(NH4)2C4O4 (C2/m): calculated and measured properties

Volume
- lab: 9.35 Å³/atom (diffraction)
- calculated, r2SCAN+D3(BJ): 9.081 Å³/atom
- calculated, rVV10: 9.279 Å³/atom
- calculated, PET-MAD-S 1.6+D3(BJ) (machine-learned potential): 9.151 Å³/atom
- calculated, LDA: 8.675 Å³/atom
- calculated, optPBE-vdW: 9.484 Å³/atom
- calculated, HSE06+D3: 9.232 Å³/atom
- calculated, MACE-MPA-0+D3(BJ) (machine-learned potential): 9.42 Å³/atom
- calculated, HSE06+D3(BJ): 9.319 Å³/atom
- calculated, vdW-DF: 9.691 Å³/atom
- calculated, r2SCAN+rVV10: 9.01 Å³/atom